First-principles data

- GdFeO3-type barium zirconium sulfide, -4.5% biaxial strain in the (010) plane: DFT-PBE calculated band gap 0.55 eV [experiment: unstrained BaZrS3 (orthorhombic perovskite, Pnma): band gap = 1.96 eV (single crystal, 80 K, photoluminescence)]
- Hf1 Si1 W1 in Ima2: DFT-PBE formation energy -0.42 eV/atom
- alpha-lithium aluminate in R-3m, +2.4% biaxial strain in the (0001) plane: rigid-ion Morse (force field) volume 8.2 Å³/atom [experiment: unstrained LiAlO2 (P41212): volume = 10.43 Å³/atom (345 K, diffraction)]
- C, sheet, +3.2% biaxial strain in its plane: GFN1-xTB (tight binding) calculated band gap 0.00 eV
- Si2 Sn2 Sr1 in P-3m1: DFT-PBEsol calculated band gap 0.00 eV
- F2 Ge2 O1 in C2/m, -1.5% biaxial strain in the (001) plane, other dimensions held: r2SCAN+rVV10 energy relative to the unstrained cell 1.965 meV/atom, mean in-plane stress, positive in tension -0.806 GPa
- BN, sheet: HSE06@PBE ionization potential 6.62 eV
- rhombohedral bismuth in R-3m, -0.5% biaxial strain in the (0001) plane: DFT-PBEsol (remark: without LO-TO splitting) highest zone-center phonon 98 cm-1 [experiment: unstrained Bi (A7, R-3m): highest zone-centre phonon = 2.9 THz (A1g mode, pump-probe coherent phonon)]
- Al2NP in P-4m2: DFT-PBEsol (remark: without LO-TO splitting) highest zone-center phonon 529 cm-1
- ordered In0.8Ga0.2P0.2Sb0.8 in Cm, +2% biaxial strain in the (010) plane: DFT-PBE volume 33.8 Å³/atom
- Nb2 O6 Sn1 in P-3m1, at 2 GPa: DFT-r2SCAN change in volume -1.244 %
- L11 NiCu in R-3m, -2.4% uniaxial strain along [1-100]: PET-MAD-S 1.6 (machine-learned potential) energy relative to the unstrained cell 4.432 meV/atom, uniaxial stress, positive in tension -5.378 GPa
- Ge7Si in Amm2, +6.75% shear strain between [001] and [100]: GFN1-xTB (tight binding) energy relative to the unstrained cell 13.70 meV/atom, shear stress 2.652 GPa
- Cr1 N4 Nb2 W1 in Fmm2: DFT-PBE magnetic moment 0.18 μB/atom
- Ce in Cmcm: SCAN density of states within about 0.4 eV of the Fermi level 2.402 states/eV per atom
- CdHg5Te6 in Pm: DFT-PBE lattice constant a 8.130 Å, lattice constant b 4.711 Å, lattice constant c 11.51 Å, density 7.087 g/cm³, mean distance to the nearest neighbour 2.874 Å, β of the conventional cell 90.19 °
- Cu3Te2Se in P-6m2: DFT-PBE density of states within about 0.4 eV of the Fermi level 0.419 states/eV per atom
- Ba1 Li1 P1 in P-62m, +2.4% biaxial strain in the (0001) plane, other dimensions held: DFT-PBEsol mean distance to the nearest neighbour 3.036 Å, shortest distance from Li to its first shell of neighbours 2.886 Å, longest distance from Li to its first shell of neighbours 3.601 Å
- wurtzite aluminum phosphide, +3% uniaxial strain along [11-20]: DFT-PBEsol calculated band gap 1.41 eV [experiment: unstrained AlP (F-43m): band gap = 2.45 eV (300 K, indirect absorption edge)]
- C2 Ti3 in P6_3/mmc, at 8 GPa: DFT-PBEsol lattice constant a 3.000 Å, lattice constant c 14.69 Å, density 4.860 g/cm³, mean distance to the nearest neighbour 2.058 Å
- Mo4 Ta1 Ti1 W2 in R-3m: EAM (force field) volume 16.2 Å³/atom
- Ru2 Ta1 Ti1 in P4/mmm, +1% biaxial strain in the (001) plane, other dimensions held: DFT-PBE mean Fermi velocity 2.990 10⁵ m/s
- Al1 B3 N4 in Imm2, at 3 GPa: GFN1-xTB (tight binding) electron effective mass 1.17 m_e
- Bi2 Se1 Te2, 2D sheet: DFT-r2SCAN hole mass (harmonic mean over directions) 0.352 m_e